Computed values

[r²SCAN+rVV10] tungsten tin sulfide WSnS₄ (space group P3m1, No. 156): lattice constant a = 3.465 Å, lattice constant c = 11.91 Å, density = 5.773 g/cm³, mean distance to the nearest neighbour = 2.487 Å
[DFT (PBE)] Ag-Sn compound Ag₂Sn₃ (space group P3̄m1, No. 164), -3% uniaxial strain along [11-20]: mean transverse strain = 1.358 %
[DFT (PBE)] CdHgSTe (space group P3m1, No. 156), -0.5% uniaxial strain along [0001]: mean transverse strain = 0.160 %
[GFN1-xTB (tight binding)] delta-gallia: volume = 11 Å³ per atom [expt.: Ga2O3 (C2/m): volume 10.44 Å³/atom (273 K, diffraction)]
[MACE-MPA-0 (machine-learned potential)] Sc2Al5BN8 (space group P3m1): volume = 11 Å³ per atom
[r2SCAN meta-GGA] strontium calcium titanium oxide SrCaTi₂O₆ (space group I4̄2m, No. 121): lowest optical phonon at the zone centre (negative if imaginary) = -92.02 cm⁻¹
[vdW-DF] chalcopyrite MgSnAs₂ (space group I4̄2d, No. 122): elastic constant C33 = 56.76 GPa, elastic constant C44 = 28.22 GPa, Poisson's ratio (Hill average) = 0.274, longitudinal speed of sound in a polycrystal = 4.093 km/s, transverse speed of sound in a polycrystal = 2.283 km/s, elastic Debye temperature = 242.8 K
[DFT (PBEsol)] scandium indium aluminum nitride ScInAl₂N₄ (space group P2/m, No. 10), +2.4% shear strain between [001] and [010]: energy relative to the unstrained cell = 3.091 meV/atom, shear stress = 4.086 GPa
[DFT (PBEsol)] Mo₄Al₂CN (space group P3̄m1, No. 164): energy of formation = -0.2 eV per atom
[revPBE] Sn3CGe2 (space group P3m1): density of states within about 0.2 eV of the Fermi level = 0.109 states/eV per atom
[RPBE] SnSiO4 (space group Cmmm) (remark: without LO-TO splitting): top optical phonon = 783 cm⁻¹
[DFT (PBEsol)] Cd5S4Se (space group Imm2): volume = 25 Å³ per atom
[r²SCAN+rVV10] titanium molybdenum tantalum telluride TiMo₂TaTe₈ (space group Pmm2, No. 25): volume = 26 Å³ per atom
[DFT (PBEsol)] Ce2NbVO8 (space group I-4): volume = 13 Å³ per atom
[DFT (PBE)] HfN (space group P-6m2), at 5 GPa (remark: doubtful): mean Fermi velocity = 3.519 10⁵ m/s
[PET-OMat-S (machine-learned potential)] PdNiGeSi (space group Pm, No. 6): energy of formation = -0.4 eV per atom